Relaxed structures from a DFT study of Mo on Sn's site in SnO (P4/nmm)

They can include metastable forms and reference structures, such as a clean host or a free molecule. Learned potentials proposed many of the starting structures, and made any amorphous part.

A periodic cell (MoO24Sn23, charge -1, net moment 3 μB), relaxed in DD-RSH-CAM with forces of up to 0.18 eV/Å left:
48
Lattice="7.5891 -3.7946 4.7668 3.7946 7.5891 -4.7668 -3.7946 7.5891 4.7668" pbc="T T T"
Sn 3.277 10.019 -1.672
Sn 2.874 6.6 -1.184
Sn 2.897 2.846 -1.071
Sn 6.604 6.692 -1.124
O 2.847 8.533 -0.151
O 0.952 2.93 -0.005
O 2.901 4.719 0.028
O 6.636 4.777 0.015
O 10.336 4.8 -0.003
O 0.975 6.601 -0.022
O 4.732 6.649 0.017
O 8.49 6.694 0.026
O 6.609 8.552 0.014
O 2.865 0.934 0.135
O 4.79 2.823 0.053
O 8.501 2.881 0.058
O 0.745 10.463 0.146
O 0.835 14.231 0.067
Mo 0.868 1.007 0.787
Sn 0.969 4.774 1.124
Sn 8.505 4.776 1.138
Sn 0.985 8.599 1.073
Sn 4.706 8.58 1.07
Sn 4.786 0.927 1.159
Sn 4.765 4.763 1.163
Sn 0.964 12.309 1.155
Sn 2.903 2.821 3.596
Sn 2.884 6.625 3.646
Sn 6.572 -0.883 3.651
Sn 6.634 2.837 3.678
Sn -0.961 6.612 3.732
Sn 6.642 6.654 3.705
Sn 2.851 10.444 3.671
Sn 6.58 10.41 3.667
O 0.965 2.859 4.623
O 2.882 4.718 4.72
O 6.622 0.965 4.824
O 4.735 2.823 4.8
O 6.626 4.676 4.801
O 1.031 6.649 4.76
O 4.754 6.614 4.834
O 2.893 8.538 4.766
O 6.543 8.572 4.766
O -0.96 4.949 4.961
Sn 0.923 4.707 5.852
Sn 4.726 4.712 5.914
Sn 4.74 8.536 5.923
Sn 4.725 0.953 5.965

A periodic cell (MoO24Sn23, charge -2, net moment 2 μB), relaxed in DD-RSH-CAM with forces of up to 0.16 eV/Å left:
48
Lattice="7.5891 -3.7946 4.7668 3.7946 7.5891 -4.7668 -3.7946 7.5891 4.7668" pbc="T T T"
Sn 3.349 10.059 -1.758
Sn 3.081 6.868 -1.525
Sn 6.653 6.675 -1.143
Sn 2.846 2.835 -1.025
O 2.86 8.547 -0.188
O 4.727 6.638 -0.118
O 4.809 2.808 0.044
O 0.88 2.854 0.022
O 10.332 4.734 0.021
O 6.642 4.779 -0.013
O 0.849 6.643 0.048
O 6.633 8.522 0.01
O 8.48 2.857 0.052
O 2.861 4.589 0.109
O 8.51 6.658 0.062
O 0.84 14.229 0.08
O 2.81 0.95 0.22
O 0.744 10.47 0.161
Mo 0.822 0.971 0.895
Sn 4.695 8.567 1.036
Sn 0.993 4.815 1.122
Sn 4.714 4.791 1.117
Sn 1.009 8.559 1.053
Sn 4.808 0.95 1.177
Sn 8.488 4.763 1.168
Sn 0.974 12.291 1.158
Sn 2.899 2.814 3.597
Sn 2.868 6.628 3.638
Sn 6.583 -0.917 3.661
Sn 6.649 2.836 3.687
Sn 6.645 6.659 3.71
Sn 2.844 10.433 3.66
Sn 6.562 10.396 3.679
Sn -0.959 6.627 3.778
O 0.997 2.85 4.684
O 2.873 4.737 4.735
O 6.606 0.933 4.793
O 4.749 2.831 4.834
O 6.598 4.731 4.78
O 4.741 6.633 4.817
O 1.019 6.682 4.782
O 2.889 8.534 4.751
O 6.544 8.577 4.803
O -0.948 4.942 4.977
Sn 0.944 4.702 5.872
Sn 4.736 4.735 5.913
Sn 4.722 8.538 5.95
Sn 4.754 0.946 5.968

A periodic cell (MoO24Sn23, charge -4), relaxed in DD-RSH-CAM with forces of up to 0.14 eV/Å left:
48
Lattice="7.5891 -3.7946 4.7668 3.7946 7.5891 -4.7668 -3.7946 7.5891 4.7668" pbc="T T T"
Sn 3.218 7.01 -1.752
Sn 3.178 10.147 -1.746
Sn 6.519 6.765 -1.402
Sn 2.824 2.806 -0.998
O 2.815 8.545 -0.202
O 4.739 6.634 -0.149
O 0.879 2.749 0.042
O 4.793 2.765 0.06
O 8.518 2.84 0.064
O 6.617 4.657 0.057
O 8.524 6.625 0.07
O 0.933 14.319 0.1
O 2.835 0.932 0.186
O 2.827 4.515 0.189
O 10.389 4.73 0.158
O 0.748 6.583 0.215
O 0.805 10.527 0.217
Sn 4.717 8.575 0.933
Mo 0.916 0.957 1.132
Sn 0.95 4.737 1.134
Sn 4.712 4.799 1.132
Sn 1.016 8.548 1.058
Sn 4.805 0.924 1.184
Sn 8.431 4.788 1.164
Sn 1.045 12.334 1.192
Sn 2.484 2.443 2.984
Sn 6.566 -1.015 3.712
Sn 6.676 2.824 3.718
Sn 2.917 6.628 3.698
Sn 6.74 6.72 3.705
Sn 2.85 10.431 3.711
Sn -0.945 6.654 3.761
Sn 6.641 10.476 3.751
O 2.835 0.937 4.627
O 0.941 2.867 4.562
O 6.717 4.805 4.69
O 6.63 0.83 4.755
O 0.996 6.698 4.767
O 4.868 6.709 4.767
O 2.904 8.515 4.824
O 6.657 8.657 4.846
O 4.984 2.865 4.918
O 2.929 4.943 4.901
O -0.926 4.957 4.953
Sn 1.017 4.674 5.833
Sn 4.697 0.983 5.869
Sn 4.789 4.725 5.878
Sn 4.802 8.544 5.986

A periodic cell (MoO24Sn23, charge -4, net moment 2 μB), relaxed in DD-RSH-CAM with forces of up to 0.11 eV/Å left:
48
Lattice="7.5891 -3.7946 4.7668 3.7946 7.5891 -4.7668 -3.7946 7.5891 4.7668" pbc="T T T"
Sn 3.166 6.963 -1.688
Sn 3.157 10.166 -1.678
Sn 6.356 6.885 -1.606
Sn 2.825 2.804 -1.034
O 4.724 6.623 -0.179
O 2.814 8.546 -0.182
O 0.891 2.761 -0.007
O 4.771 2.771 0.059
O 8.532 2.81 0.067
O 2.841 0.954 0.209
O 2.823 4.518 0.15
O 6.623 4.574 0.156
O 10.412 4.652 0.198
O 0.76 6.592 0.213
O 8.659 6.598 0.207
O 0.804 10.529 0.216
Sn 4.741 8.55 0.935
Mo 0.929 0.928 1.111
Sn 0.954 4.729 1.107
Sn 4.714 4.795 1.123
Sn 1.012 8.553 1.079
Sn 1.037 12.363 1.138
Sn 4.804 0.953 1.205
Sn 8.435 4.765 1.203
Sn 2.522 2.525 3.065
Sn 6.565 -1.037 3.743
Sn 6.682 2.832 3.717
Sn 2.901 6.646 3.708
Sn -0.925 6.673 3.728
Sn 6.737 6.701 3.704
Sn 2.858 10.441 3.735
Sn 6.635 10.47 3.716
O 2.847 0.942 4.601
O 0.949 2.861 4.57
O 6.651 0.851 4.737
O 6.715 4.807 4.715
O -2.848 6.683 4.754
O 0.988 6.725 4.806
O 4.862 6.713 4.755
O 6.665 8.655 4.829
O 4.979 2.867 4.903
O -0.917 4.959 4.907
O 2.911 4.953 4.904
O 2.894 8.523 4.855
Sn 4.705 0.961 5.857
Sn 0.992 4.708 5.851
Sn 4.771 4.712 5.88
Sn 4.808 8.538 5.977

A periodic cell (MoO24Sn23, charge -3, net moment 1 μB), relaxed in DD-RSH-CAM:
48
Lattice="7.5891 -3.7946 4.7668 3.7946 7.5891 -4.7668 -3.7946 7.5891 4.7668" pbc="T T T"
Sn 3.258 6.986 -1.702
Sn 3.153 10.166 -1.724
Sn 6.673 6.593 -1.195
Sn 2.854 2.836 -1.014
O 2.837 8.536 -0.223
O 4.754 6.626 -0.127
O 0.878 2.792 0.034
O 6.642 4.71 0.029
O 4.815 2.794 0.064
O 8.507 2.845 0.071
O 8.485 6.61 0.066
O 0.927 14.323 0.108
O 2.834 0.972 0.209
O 2.829 4.534 0.184
O 10.365 4.736 0.164
O 0.743 6.585 0.192
O 0.82 10.512 0.174
Mo 0.902 0.982 1.021
Sn 1.008 8.547 1.041
Sn 4.718 8.569 0.95
Sn 0.946 4.753 1.132
Sn 4.821 0.937 1.194
Sn 8.452 4.748 1.203
Sn 4.686 4.783 1.156
Sn 1.052 12.313 1.172
Sn 2.479 2.4 3.019
Sn 6.56 -0.99 3.702
Sn 6.657 2.836 3.712
Sn 2.906 6.631 3.688
Sn 6.728 6.712 3.69
Sn 2.853 10.417 3.695
Sn 6.623 10.461 3.741
Sn -0.93 6.665 3.756
O 0.946 2.851 4.549
O 2.833 0.919 4.635
O 6.702 4.808 4.695
O 6.593 0.833 4.763
O 0.983 6.721 4.774
O 4.853 6.711 4.758
O 2.905 8.518 4.808
O 6.653 8.649 4.836
O 4.958 2.88 4.91
O -0.924 4.945 4.912
O 2.911 4.945 4.89
Sn 1.01 4.675 5.811
Sn 4.696 1.026 5.885
Sn 4.774 4.741 5.874
Sn 4.796 8.534 5.97

A periodic cell (MoO24Sn23, charge +3, net moment 1 μB), relaxed in DD-RSH-CAM:
48
Lattice="7.5891 -3.7946 4.7668 3.7946 7.5891 -4.7668 -3.7946 7.5891 4.7668" pbc="T T T"
Sn 2.867 2.873 -1.116
Sn 2.883 6.699 -1.133
Sn 6.571 6.677 -1.118
Sn 2.892 10.38 -1.128
O 2.834 4.769 -0.068
O 0.977 6.691 -0.056
O 0.968 10.384 -0.051
O 4.715 2.813 -0.003
O 8.544 2.891 -0.016
O 6.587 4.753 -0.038
O 4.715 6.647 0.041
O 2.866 8.539 0.034
O 6.618 8.525 0.04
O 4.733 10.432 0.045
O 2.739 0.945 0.091
O 0.98 2.766 0.117
Mo 0.947 0.947 0.85
Sn 4.721 4.747 1.105
Sn 0.972 4.836 1.102
Sn 8.452 4.764 1.115
Sn 0.945 8.534 1.09
Sn 0.974 12.243 1.098
Sn 4.807 0.96 1.154
Sn 4.734 8.535 1.174
Sn 6.624 -0.905 3.649
Sn 6.629 2.858 3.609
Sn 6.62 6.61 3.629
Sn 2.86 6.658 3.649
Sn 2.835 10.423 3.64
Sn 2.799 2.806 3.651
Sn -0.911 6.62 3.652
Sn 6.619 10.398 3.654
O 4.715 -0.956 4.697
O 6.703 0.964 4.745
O 4.715 2.817 4.715
O -0.955 4.721 4.703
O 2.831 4.732 4.711
O 6.68 8.519 4.741
O 6.757 -2.821 4.846
O 6.628 4.724 4.757
O 4.741 6.649 4.775
O 0.946 6.69 4.754
O 2.889 8.554 4.79
O -2.848 6.731 4.875
Sn 4.743 0.952 5.863
Sn 0.962 4.747 5.868
Sn 4.729 4.725 5.866
Sn 4.772 8.547 5.881

A periodic cell (MoO24Sn23, charge +3, net moment 3 μB), relaxed in DD-RSH-CAM with forces of up to 0.16 eV/Å left:
48
Lattice="7.5891 -3.7946 4.7668 3.7946 7.5891 -4.7668 -3.7946 7.5891 4.7668" pbc="T T T"
Sn 2.931 2.846 -1.113
Sn 2.861 6.655 -1.13
Sn 6.616 6.673 -1.111
Sn 2.853 10.414 -1.133
O 0.943 2.75 -0.019
O 8.485 2.824 0.009
O 4.771 2.852 0.03
O 2.852 4.729 -0.03
O 6.649 4.744 -0.032
O 4.728 6.641 0.012
O 0.96 6.658 -0.023
O 8.489 6.675 0.016
O 2.842 8.528 -0.008
O 0.959 10.411 -0.013
O 4.701 10.437 0.007
O 2.923 0.963 0.102
O 10.346 4.749 0.079
Mo 0.932 0.955 0.737
Sn 8.488 4.747 1.136
Sn 0.96 4.789 1.097
Sn 4.763 4.758 1.109
Sn 0.962 8.534 1.088
Sn 4.729 8.547 1.128
Sn 0.969 12.3 1.091
Sn 4.789 0.957 1.17
Sn 6.547 -0.933 3.648
Sn 2.825 2.84 3.648
Sn 6.639 2.845 3.639
Sn 6.642 6.626 3.641
Sn 6.555 10.424 3.643
Sn 2.838 6.633 3.671
Sn -0.863 6.653 3.659
Sn 2.832 10.418 3.664
O 6.676 0.953 4.749
O 4.752 2.851 4.734
O -0.957 4.756 4.712
O -2.836 6.751 4.742
O 2.835 0.977 4.787
O 2.845 4.73 4.758
O 6.672 4.726 4.76
O 0.967 6.645 4.812
O 4.745 6.639 4.76
O 2.846 8.52 4.778
O 6.672 8.541 4.753
Sn 4.735 0.98 5.882
Sn 0.951 4.727 5.884
Sn 4.755 4.732 5.876
Sn 4.75 8.528 5.88

A periodic cell (MoO24Sn23, net moment 2 μB), relaxed in DD-RSH-CAM:
48
Lattice="7.5891 -3.7946 4.7668 3.7946 7.5891 -4.7668 -3.7946 7.5891 4.7668" pbc="T T T"
Sn 2.87 6.672 -1.154
Sn 2.867 10.42 -1.166
Sn 2.908 2.838 -1.092
Sn 6.59 6.675 -1.146
O 0.962 2.779 0.007
O 4.777 2.838 0.041
O 2.847 4.71 0.007
O 6.632 4.762 0.01
O 0.967 6.643 0.013
O 4.72 6.644 0.012
O 2.845 8.553 -0.029
O 6.608 8.551 -0.005
O 0.944 10.449 0.004
O 2.933 0.936 0.085
O 8.508 2.845 0.057
O 10.343 4.75 0.081
Mo 0.947 0.948 0.705
Sn 0.968 4.772 1.125
Sn 4.749 4.753 1.136
Sn 0.952 8.544 1.107
Sn 4.729 8.556 1.123
Sn 0.966 12.312 1.133
Sn 4.785 0.939 1.17
Sn 8.489 4.775 1.169
Sn 2.803 2.812 3.59
Sn 6.652 2.838 3.639
Sn 6.577 -0.952 3.656
Sn -0.887 6.643 3.664
Sn 2.865 6.628 3.662
Sn 6.638 6.645 3.655
Sn 2.851 10.437 3.682
Sn 6.562 10.436 3.67
O 4.752 2.82 4.728
O 2.853 4.721 4.748
O 4.711 -0.909 4.771
O 6.676 0.929 4.768
O 0.929 2.865 4.756
O 6.647 4.739 4.757
O -0.958 4.781 4.778
O 0.989 6.633 4.786
O 4.754 6.635 4.786
O -2.86 6.703 4.762
O 2.863 8.525 4.786
O 6.641 8.56 4.785
Sn 4.729 0.97 5.881
Sn 0.965 4.738 5.888
Sn 4.734 4.709 5.876
Sn 4.74 8.523 5.919

A periodic cell (MoO24Sn23, net moment 4 μB), relaxed in DD-RSH-CAM:
48
Lattice="7.5891 -3.7946 4.7668 3.7946 7.5891 -4.7668 -3.7946 7.5891 4.7668" pbc="T T T"
Sn 2.897 2.886 -1.11
Sn 2.875 6.672 -1.134
Sn 6.631 6.676 -1.125
Sn 2.86 10.417 -1.125
O 2.94 0.945 0.025
O 0.971 2.944 -0.001
O 4.775 2.866 0.03
O 10.339 4.748 0.033
O 2.891 4.778 -0.011
O 6.646 4.775 -0.021
O 0.974 6.65 -0.018
O 4.752 6.665 0.013
O 2.854 8.547 0.012
O 6.626 8.559 0.019
O 0.945 10.436 -0.01
O 4.743 10.426 0
O 2.87 12.302 0.008
O 0.938 14.131 0.002
O 8.501 2.829 0.058
Mo 0.951 0.951 0.64
Sn 0.972 4.771 1.121
Sn 4.768 4.77 1.13
Sn 0.946 8.539 1.123
Sn 4.749 8.549 1.148
Sn 0.956 12.314 1.132
Sn 4.767 0.949 1.153
Sn 8.506 4.763 1.152
Sn 2.823 2.821 3.617
Sn 6.639 2.849 3.638
Sn 2.841 6.628 3.648
Sn 6.6 -0.901 3.666
Sn -0.905 6.595 3.665
Sn 6.615 6.636 3.664
Sn 2.851 10.43 3.66
Sn 6.578 10.383 3.683
O 4.729 2.842 4.736
O 2.844 4.705 4.74
O 4.714 -0.898 4.781
O 6.641 0.978 4.784
O 6.63 4.737 4.78
O 0.976 6.611 4.796
O 4.72 6.619 4.798
O 2.842 8.521 4.777
O 6.597 8.51 4.807
Sn 4.734 0.98 5.892
Sn 0.969 4.717 5.893
Sn 4.721 4.72 5.889
Sn 4.713 8.517 5.926

A periodic cell (MoO24Sn23, charge +1, net moment 1 μB), relaxed in DD-RSH-CAM with forces of up to 0.11 eV/Å left:
48
Lattice="7.5891 -3.7946 4.7668 3.7946 7.5891 -4.7668 -3.7946 7.5891 4.7668" pbc="T T T"
Sn 2.858 2.86 -1.104
Sn 2.879 6.694 -1.139
Sn 6.588 6.663 -1.126
Sn 2.875 10.398 -1.133
O 4.72 2.809 0.009
O 8.56 2.875 0.014
O 6.607 4.742 0.01
O 2.833 4.751 -0.038
O 4.725 6.643 0.029
O 0.97 6.672 -0.027
O 6.624 8.525 0.006
O 2.866 8.553 0.02
O 0.949 10.411 -0.018
O 2.836 12.325 -0.013
O 2.782 0.933 0.092
O 0.962 2.807 0.097
O 0.939 14.271 0.087
Mo 0.947 0.95 0.788
Sn 4.723 4.745 1.125
Sn 0.968 4.817 1.122
Sn 8.484 4.76 1.146
Sn 0.94 8.536 1.117
Sn 0.961 12.273 1.131
Sn 4.79 0.951 1.158
Sn 4.746 8.548 1.153
Sn 2.81 2.811 3.613
Sn 6.636 2.855 3.623
Sn 6.629 6.622 3.641
Sn 2.865 6.654 3.648
Sn 6.623 -0.921 3.661
Sn -0.928 6.62 3.663
Sn 2.846 10.43 3.663
Sn 6.619 10.408 3.662
O 4.735 -0.947 4.739
O 4.721 2.816 4.721
O 2.838 4.738 4.716
O 6.702 -2.826 4.843
O 6.681 0.959 4.762
O 0.95 2.856 4.775
O 6.621 4.723 4.756
O 4.754 6.649 4.782
O 0.951 6.672 4.761
O 6.666 8.534 4.756
O 2.878 8.555 4.81
Sn 4.734 0.961 5.871
Sn 0.972 4.745 5.871
Sn 4.725 4.72 5.873
Sn 4.767 8.536 5.902

A periodic cell (MoO24Sn23, charge +1, net moment 3 μB), relaxed in DD-RSH-CAM:
48
Lattice="7.5891 -3.7946 4.7668 3.7946 7.5891 -4.7668 -3.7946 7.5891 4.7668" pbc="T T T"
Sn 2.842 2.909 -1.128
Sn 2.89 6.711 -1.123
Sn 6.615 6.665 -1.114
Sn 2.881 10.375 -1.106
O 2.864 4.806 -0.054
O 2.743 0.945 0.036
O 4.708 2.827 -0.013
O 8.572 2.871 0.006
O 6.619 4.75 -0.006
O 0.975 6.684 -0.049
O 4.75 6.656 0.041
O 6.643 8.52 0.034
O 0.952 10.395 -0.033
O 4.763 10.416 0.034
O 2.862 12.272 -0.018
O 0.962 2.927 0.088
O 2.875 8.545 0.074
O 0.94 14.158 0.099
Mo 0.946 0.956 0.777
Sn 4.774 0.963 1.137
Sn 0.974 4.813 1.12
Sn 4.731 4.752 1.119
Sn 8.501 4.752 1.127
Sn 0.933 8.535 1.131
Sn 0.957 12.272 1.133
Sn 4.767 8.538 1.19
Sn 2.815 2.802 3.632
Sn 6.624 2.868 3.63
Sn 6.61 6.609 3.649
Sn 2.847 6.659 3.639
Sn 2.849 10.427 3.645
Sn 6.647 -0.87 3.657
Sn -0.951 6.577 3.659
Sn 6.64 10.359 3.66
O 4.75 -0.95 4.735
O 4.7 2.828 4.734
O 2.823 4.729 4.7
O 6.739 -2.825 4.784
O 6.657 1.002 4.773
O 6.601 4.722 4.782
O 4.725 6.641 4.798
O 0.931 6.668 4.761
O 6.638 8.489 4.768
O 2.866 8.561 4.811
Sn 4.742 0.96 5.879
Sn 0.972 4.734 5.87
Sn 4.701 4.729 5.881
Sn 4.755 8.537 5.907
